Calculated properties

Within DFT-r2SCAN, monoclinic Sc6AsPS4 (C2/m) is found to have a density of states within about 0.4 eV of the Fermi level of 0.439 states/eV per atom.
Experiment gives WMoS2Se2 (alloy, P63/mmc) an optical gap of 1.74 eV (nanostructure, UV-Vis absorbance). WMoS2Se2 (P-6m2) was studied in BEEF-vdW, where its computed smallest direct gap equals 0.980 eV.
Within DFT-HSE06, NbV5In2 (I4/mmm) is found to have a computed band gap of 0.0 eV.
2H-SiC (-1.5% uniaxial strain along [0001]) was studied in DFT-r2SCAN, where its mean transverse strain equals 0.121 %.